With PBEsol, we obtain for α-Pt2Si (+0.5% biaxial strain in the (001) plane) an a of 3.949 Å, a unit-cell parameter c of 5.908 Å, a density of 15.08 g/cm³, an average nearest-neighbour interatomic distance of 2.466 Å, a smallest first-neighbour distance of silicon of 2.466 Å and a longest Si bond length in the first coordination shell of 2.466 Å. In experiments on unstrained Pt2Si (I4/mmm), the density is 16.268 g/cm³ (X-ray). In experiments on unstrained Pt2Si (I4/mmm), a = 3.948, c = 5.963 Å (diffraction).
With MS2, we obtain for tetragonal B2NP (P-4m2, No. 115) (-1.5% biaxial strain in the (001) plane, other dimensions held) (remark: doubtful) an electron effective mass of 0.34 m0.
Calculations on tetragonal NiP4Si3 (I-42m, No. 121) (-1% biaxial strain in the (001) plane) with PBEsol yield a cell volume per atom of 17.1 Å3/atom. As measured, unstrained NiP4Si3 (I-42m) has a volume of 17.22 Å³/atom (diffraction).
With PBE+SOC, we obtain for hexagonal AuGeLu (P63mc, No. 186) (at 12 GPa) an electronic density of states near the Fermi level (within about 0.2 eV) of 0.147 states/eV per atom.